Simulation summary

crystal	symmetry	system	functional	remark	result	measured
BaAuGe3	#107	-	vdW-DF-C09	-	volume 22.7 Å³/atom	-
CoAgTe4	#10	pressurized to 1 GPa	PBEsol	-	volume 23.5 Å³/atom	-
RuN2	Pnnm	+3% uniaxial strain along [001]	HSE12s	-	density of states within about 0.2 eV of the Fermi level 0.185 states/eV per atom; energy relative to the unstrained cell 9.622 meV/atom; uniaxial stress, positive in tension 11.85 GPa	-
YAg	#63	-	r2SCAN	-	formation energy -0.32 eV/atom	YAg (Pm-3m): formation enthalpy -53.6 kJ/mol
MgCdHf2O6	#38	-	r2SCAN	doubtful: the cell and its end members may not have kept one structure	energy of mixing from CdHfO3 and MgHfO3 in the Cmcm structure 7.853 meV/atom	-
Li3VSe2Te2	#35	at the lattice parameters of Li3NbSe2Te2	PBEsol	-	calculated band gap 1.03 eV	-
KN3	#166	-	PET-OMat-S (machine-learned potential)	without LO-TO splitting	highest zone-center phonon frequency 2165 cm-1	KN3 (I4/mcm): highest zone-centre phonon 2030 cm⁻¹ (powder, IR spectroscopy)
Cu2HgTiSSe3	Cm	+1.5% shear strain between [001] and [010]	SevenNet-l3i5+D3(BJ) (machine-learned potential)	-	lowest optical phonon at the zone centre (negative if imaginary) 28.04 cm⁻¹	-
Ti2MoNi	#123	-	PBEsol	-	lowest optical phonon at the zone centre (negative if imaginary) 113.9 cm⁻¹; resistivity from phonons at 300 K (in the basal plane) 26.88 μΩ cm; resistivity from phonons at 300 K (along c) 36.11 μΩ cm; electron-phonon coupling constant λ 0.562; electrons' mean free path at 300 K 3.668 nm	-
Li2YSbTeSe3	#6	-	PET-OMAD-S (machine-learned potential)	-	shear modulus (Hill average) 20.88 GPa; Young's modulus (Hill average) 53.12 GPa; highest zone-centre vibration of the computed cell 287.9 cm⁻¹; energy of mixing from Li2YSbTe4 and Li2YSbSe4 in the P2/m structure 17.73 meV/atom; Poisson's ratio (Hill average) 0.272; longitudinal speed of sound in a polycrystal 3.594 km/s	-
Rb2InBr5	#123	-	PBEsol+D3(BJ)	-	mean electron effective mass 0.38 m_e	-
A15 V3Ga	#223	at the lattice parameters of V3Al	PBEsol	doubtful	largest spin moment on one atom 0.004 μB; spin polarisation near the Fermi level -1.88 %	-